PET-OMAD-S (machine-learned potential) gives L12 Pd3Sn [Pm-3m] a cell volume per atom of 16 Å3/atom. Measurements on it find a volume of 15.71 Å³/atom (diffraction).

MACE-MPA-0+D3(BJ) (machine-learned potential) gives zirconium(IV) selenide [P-3m1, trigonal] a Hill shear modulus of 23.35 GPa, an aggregate Young's modulus Y (VRH) of 55.67 GPa, an elastic stiffness constant C11 of 107.7 GPa, an elastic stiffness constant C12 of 13.81 GPa, an elastic stiffness constant C13 of 4.62 GPa and an elastic stiffness constant C33 of 40.97 GPa.

PW91 gives cubic perovskite HgCsCl3 a cell volume per atom of 31 Å3/atom. As measured, HgCsCl3 (Pm-3m) has a volume of 32.20 Å³/atom (diffraction).

RPBE predicts that Ni2HfMnO6 [R3] (remark: not the ground state) has a magnetic moment of 0.7 μ_B/atom.

r2SCAN+D3(BJ) predicts that AlGa2SbAs2 [P3m1, trigonal] has an E_f of -0.3 eV atom⁻¹.

PBEsol predicts that YLuO3 [P3m1] has a cell volume per atom of 13 Å3/atom.

MACE-MPA-0 (machine-learned potential) predicts that GaInPSb [Pmm2, orthorhombic] (on the lattice of InGaAsSb) (remark: without LO-TO splitting) has a maximum zone-center phonon frequency (no LO-TO splitting) of 275 cm⁻¹.

PBE predicts that BiMnTe3 [C2/m, monoclinic] has a largest atomic spin magnetic moment of 3.047 μ_B.